compound  symmetry  system  theory  remark  net spin moment [μ_B/atom]  expt.
inverse trirutile Mn₂TeO₆  No. 136  -  PBE+U  -  0.89  -
TaNbCo4  R-3m  spins ferromagnetic  BLYP  -  0.00  -
Fe4 Mn1 V1  No. 187  +3% biaxial strain in the (0001) plane  PBEsol  doubtful  1.20  -
C5 Cr1 Ti4  No. 166  -1% biaxial strain in the (0001) plane  LAK  -  0.16  -
B8 Fe1 V1  No. 10  -  PBEsol  -  0.02  -
sodium ferrite  No. 12  +0.8% biaxial strain in the (100) plane  AM05  -  0.00  unstrained NaFeO2 (R-3m): saturation moment per atom 1.25 μB (in a saturating field, pulsed-field magnetization to 25 T)
Gd1 Tl1 Zn1  No. 194  +1.6% biaxial strain in the (0001) plane  PBEsol  -  2.47  -
Fe1 Lu1 Pt1  No. 74  on the lattice of GdFePt  PBE  -  0.81  -
MnCoPtNi  Pmm2  -0.5% biaxial strain in the (100) plane  TPSS  -  1.54  -
Ni3Fe  R-3m  at 6 GPa  r²SCAN  -  1.19  Ni3Fe (Cu3Au type, Pm-3m) at ambient pressure: saturation moment per atom 1.2 μB (0 K, ordered state)
Cl3 In1 Mn1  No. 160  -  PBE  not the ground state  1.00  -
Co3Ni3Cu2  Pmm2  +2% biaxial strain in the (100) plane, other dimensions held  PBEsol  -  0.83  -
Cr3SnO8  C2/m  at 9 GPa  r²SCAN  -  0.50  -
Cr1 F6 Li1 Tl2  No. 225  -  PBE+U  -  0.30  -
ScVI6  P-31m  -  r²SCAN  -  0.25  -
Mn6SnGeC2  P4/mmm  -3% biaxial strain in the (001) plane  PBE  -  0.60  unstrained MnSn0.166667Ge0.166667C0.333333 (alloy, Pm-3m): saturation moment per atom 0.144 μB (1.8 K, isothermal magnetization M(H))
vanadium(III) oxybromide  -  freestanding sheet, +1.5% biaxial strain in its plane  r²SCAN  -  0.67  -
Ba2 O6 Ti1 V1  No. 123  +2% uniaxial strain along [001]  r²SCAN  -  0.10  -
Cr1 Ga2 O4  No. 227  -  r²SCAN  not the ground state  0.00  -
Co1 Cr1 F6 Na1  No. 102  -  r²SCAN  -  0.67  -
Mn1 Ni2 Pt3 Ru2  No. 65  -  LDA  -  0.31  -
Mn1 O7 Y2 Zn2  No. 113  -  PBE+U  -  0.25  -
Ni1 O3 P1  No. 12  -  PBE  -  0.00  -
CoBrCl  -  sheet, +1.5% biaxial strain in its plane  r²SCAN  -  1.00  -
TbAs  Fm-3m  -2.25% biaxial strain in the (001) plane, other dimensions held  PBEsol  -  2.99  -
ordered CrSe₀.₅Te₀.₅  No. 38  -2.25% biaxial strain in the (100) plane, other dimensions held  LDA  -  0.00  -
lacunar spinel Mo₄GaSe₈  -  +1% biaxial strain in the (111) plane, other dimensions held  PBEsol  doubtful: the cells may differ in a second way, such as a distortion that only some of them made, so their differences needn't come from the stated change  0.07  -
CuFeSe2  R-3m  started as R-3m  PBEsol  -  0.68  -
B2 MnNi  -  -  PBE+rVV10L  not the ground state  0.00  -
Cr2 N5 Ti3  No. 12  +1.6% biaxial strain in the (010) plane  PBE  -  0.42  -
Co6 Ta1 W1  No. 123  -1.2% uniaxial strain along [110]  PBEsol  doubtful  0.00  -
Co5 Ge3 Ni3 Si1  No. 156  at 4 GPa  PBEsol  -  0.10  -